formula; space group; system; functional; remark; result; observed
La2CrO4; I4/mmm; -; vdW-DF2; -; "electronic DOS in a window of about ±0.2 eV centered on the Fermi energy 0.386 states/eV per atom; spin polarisation in the vicinity of the Fermi level -59.25 %; largest single-site spin moment (m_max) 2.273 Bohr magnetons"; -
SnGe4Si; #44; ε_biax = -1% in the (001) plane; SevenNet-l3i5 (machine-learned potential); -; "strain energy E_s 1.483 meV per atom; average in-plane stress (tensile positive) -0.968 GPa"; -
HfSSe; #12; shear strain of +3.6% between the [010] and [100] directions; HSE06@PBE; -; calculated smallest valence-to-conduction band gap at the same k-point 1.166 eV; -
Zn2MgS3; #156; +3% biaxial strain in (0001), no Poisson relaxation; LDA; -; calculated smallest valence-to-conduction band gap at the same k-point 2.000 eV; -
pyrochlore indium germanate; -; at a pressure of 3 GPa; PBE0@PBE; -; calculated VBM–CBM gap 3.89 eV; In2Ge2O7 (C2/m) at ambient pressure: band gap = 4.43 eV
Ag2GeO2; #15; -; HSE06@PBE; -; calculated smallest valence-to-conduction band gap at the same k-point 2.246 eV; -
ordered Hf0.25Zr0.75O2; #65; at a pressure of 4 GPa; PBEsol; -; average volume per atom 10.6 Å³ per atom; -
HfSiCSn; #156; -; PET-OMat-S (machine-learned potential); doubtful: the cell's symmetry or starting geometry may have kept it from a lower structure; E_form 0.49 eV per atom; -
Co2PtMn3Sb3; #156; -; PBEsol; -; E_form -0.15 eV per atom; -
ordered Cu3Sn0.5Si0.25Ge0.25; #42; ε_biax = -3% in the (010) plane; MACE-MPA-0 (machine-learned potential); -; "strain energy E_s 8.373 meV per atom; average in-plane stress (tensile positive) -2.881 GPa"; -
TaSi; #109; -; PET-MAD-S 1.6 (machine-learned potential); -; average volume per atom 16.9 Å³ per atom; -
Ti4C3N; #221; uniaxial strain ∥ [001]: -1.5%; LDA; -; average volume per atom 9.4 Å³ per atom; -
NiIr11; #187; -; GFN1-xTB (tight binding); -; average volume per atom 15.2 Å³ per atom; -
LiNa2ClBr2; #156; ε_biax = -2% in the (0001) plane; PBE; -; average volume per atom 23.2 Å³ per atom; -
Mo3NbS7Se; #156; ε_biax = +1% in the (0001) plane; GFN1-xTB (tight binding); doubtful: it relaxed to a cell whose proportions differ from the given one's by over 8%; "electronic DOS in a window of about ±0.4 eV centered on the Fermi energy 0.262 states/eV per atom; strain energy E_s 1.995 meV per atom; average in-plane stress (tensile positive) 1.666 GPa"; -
ordered In0.5Ga1.5O3; #8; -; PBEsol; -; m_e* 0.22 m_0; -
HfZrS4; -; sheet, +3% biaxial strain in its plane; WC; -; m_h* (harmonic average over directions) 0.264 m_0; -
Bi3SbTe6; -; 2D form, both in-plane lattice constants changed by -1.2%; PBEsol; -; electron affinity 4.21 eV; -
rutile (titanium dioxide); -; ε_biax = -0.75% in the (001) plane; GFN1-xTB (tight binding); -; average volume per atom 9.2 Å³ per atom; unstrained TiO2 (P42/mnm): volume = 10.40 Å³/atom (diffraction)
In3Ni2; #164; -; PBE; -; electronic DOS in a window of about ±0.2 eV centered on the Fermi energy 0.324 states/eV per atom; -
MgNaP; #186; -; PBE0; -; calculated VBM–CBM gap 2.32 eV; -
GaIn3N3As; #156; +2% biaxial strain in (11-20), no Poisson relaxation; PBEsol; -; "mean nearest-neighbour (NN) spacing 2.210 Å; shortest bond length from N to its first coordination sphere 2.122 Å; maximum first-shell bond length around nitrogen 2.236 Å"; -
ordered Sn0.5Si0.5; #51; -; BLYP; -; average volume per atom 29.6 Å³ per atom; -
Ga2O3; R-3; on the lattice of Al2O3; HSE06@PBE; -; calculated VBM–CBM gap 5.74 eV; unstrained Ga2O3 (C2/m): band gap = 4.9 eV (direct)
Cr4GaAlB4; Cmmm; -; PBEsol; -; E_form -0.44 eV per atom; -
RhRu3; #221; ε_biax = +1% in the (110) plane; PBE; -; average volume per atom 14.1 Å³ per atom; -
rhenium; #194; uniaxial strain ∥ [0001]: +1%; PBE; -; lowest zone-centre optic mode frequency (negative when imaginary) 83.41 cm^-1; -
Bi2Y; #64; -; PW91; doubtful: it includes the strain energy of another functional's geometry; E_form -0.57 eV per atom; -
AlGa5N6; #146; ε_biax = -2.4% in the (0001) plane; GFN1-xTB (tight binding); -; average volume per atom 12.4 Å³ per atom; -
CuAu-I ordered In0.5Ga0.5As; #115; -; LDA; -; average volume per atom 25.2 Å³ per atom; -
alpha-cristobalite SiO2; P41212; -0.5% uniaxial strain along [001]; Vashishta (force field); -; lowest zone-centre optic mode frequency (negative when imaginary) 50.44 cm^-1; -
LiAlO2; P41212; +1.6% biaxial strain in the (001) plane, other dimensions held; PBEsol; without LO-TO splitting; highest optical phonon frequency at Γ 812 cm^-1; -